Within r2SCAN+D3(BJ)-ATM, Pd3Cu (Pm-3m) (remark: doubtful) is found to have an average band velocity magnitude at EF of 3.373 10⁵ m/s.
Within vdW-DF-cx, CrLi2OCl5 (Cm, No. 8) (remark: doubtful: it includes the strain energy of another functional's geometry) is found to have an E_form of -1.56 eV per atom.
Al2BeTe3Se (P1, No. 1) (-1.5% strain applied along the [100] axis) was studied in r²SCAN, where its average volume per atom equals 27.4 A^3/atom.
Within HSE, NiRhSi2 (P4mm, No. 99) is found to have a DOS within ~0.2 eV of EF of 0.225 states/eV per atom and an average band velocity magnitude at EF of 7.338 10⁵ m/s.
Within optB88-vdW+SOC, zinc blende magnesium telluride (in the unit cell of MnTe) is found to have a calculated E_gap of 2.33 eV. In experiments on unstrained MgTe (F-43m), the band gap is 3.6 eV.
Within r²SCAN, TlAsF6 (R-3) (remark: doubtful: two programs disagree under PBEsol) is found to have a mean NN distance of 1.897 angstrom, a shortest As–neighbor distance in the first coordination shell of 1.743 angstrom and a maximum distance from As to its first-shell neighbors of 1.743 angstrom.
ZnMnGe (I4/mmm, No. 139) was studied in GGA-PBEsol, where its DOS within ~0.4 eV of EF equals 0.455 states/eV per atom, its electron spin polarization in an energy window around EF equals -21.67 %, its maximum phonon frequency at Γ (simulation cell) equals 286.6 cm-1 and its maximum spin magnetic moment on a single atom equals 2.240 Bohr magnetons.
Within HSE, orthorhombic tridymite (SiO2) (C2221) is found to have an average volume per atom of 15.5 A^3/atom. Experiment gives it a volume of 15.08 Å³/atom (diffraction).
Within MN15-L, Ti2TaMo3 (Cmm2) is found to have a DOS within ~0.2 eV of EF of 1.141 states/eV per atom.
Within DFT-LDA, beryllium monoxide (P42/mnm, No. 136) is found to have a calculated E_gap of 7.26 eV. In the lab, BeO (P63mc) shows a band gap of 10.6 eV.
Within HSE, PbCo2LaSi (I4mm, No. 107) is found to have an average volume per atom of 18.6 A^3/atom.
Within DFT-LDA, PbSr3S (Pm-3m, No. 221) is found to have a maximum phonon frequency at Γ (simulation cell) of 306.9 cm-1.